Computed values

formula & symmetry & case & functional & result & measured \\
\hline
UNCl (uranium nitride chloride) & P4/nmm, tetragonal & - & HISS & maximum local spin moment 1.593 μB & - \\
MnCoSn$_{2}$ & P6/mmm, hexagonal & spins up-up-down & PBEsol+SOC & maximum local spin moment 2.167 μB; maximum absolute site-resolved orbital moment m$_{orb}$ 0.025 μB & - \\
ilmenite NiTiO3 & R-3 & -2% uniaxial strain along [0001] & r2SCAN meta-GGA & maximum local spin moment 1.638 μB; energy relative to the unstrained structure 3.063 meV/atom; σ$_{uniaxial}$ (tensile > 0) -4.591 GPa & unstrained NiTiO3 (ilmenite, R-3): ordered moment 2.25 μB (for Ni) \\
BaFeCoP2O8 & R3 & - & r2SCAN meta-GGA & maximum local spin moment 3.829 μB & - \\
Hf2MoTiO8 & C222 & - & HSE06 hybrid DFT & maximum local spin moment 1.659 μB & - \\
MnPb3O8 & R-3m & - & rev-vdW-DF2 & maximum local spin moment 2.723 μB & - \\
GdAgSe$_{2}$ & I4$_{1}$md, tetragonal & at 3 GPa & HSE06 hybrid DFT & maximum local spin moment 6.860 μB & - \\
CrSiO3 & Pmma & ↑↑ spin arrangement & HSE06 hybrid DFT & maximum local spin moment 3.676 μB & - \\
rhombohedral BiFeO3 & R3c & - & r²SCAN+rVV10 & maximum local spin moment 3.881 μB & ordered moment 3.8 μB (for Fe, approximate) \\
Sr2ScRuO6 & P-1 & keeping the Sr2LaRuO6 lattice & HSE06 hybrid DFT & maximum local spin moment 2.192 μB; median optical transition energy 7.192 eV & unstrained Sr2ScRuO6 (P21/c): ordered moment 1.97 μB (for Ru, 3 K, neutron powder diffraction) \\
VSb$_{3}$S$_{8}$ & R$\bar{3}$m, rhombohedral & on the lattice of VSb3Se8 & HSE06+D3(BJ) & maximum local spin moment 2.007 μB & - \\
Mg$_{3}$CuO$_{4}$ & Cmmm, orthorhombic & - & HISS & maximum local spin moment 0.799 μB & - \\
SrB2MnO6 & R-3 & spins 120° spiral & DFT (PBEsol) & maximum local spin moment 2.702 μB; E − E(FM start) 7.488 meV per Mn atom & - \\
HfTi$_{2}$VO$_{8}$ & C222, orthorhombic & - & r2SCAN meta-GGA & maximum local spin moment 0.938 μB & - \\
Ba$_{2}$LaCo$_{3}$O$_{7}$ & P1, triclinic & - & PBE+U & maximum local spin moment 2.560 μB & - \\
CoSnF$_{6}$ & R$\bar{3}$, rhombohedral & - & PBEsol+SOC & maximum local spin moment 2.685 μB; maximum absolute site-resolved orbital moment m$_{orb}$ 0.170 μB & - \\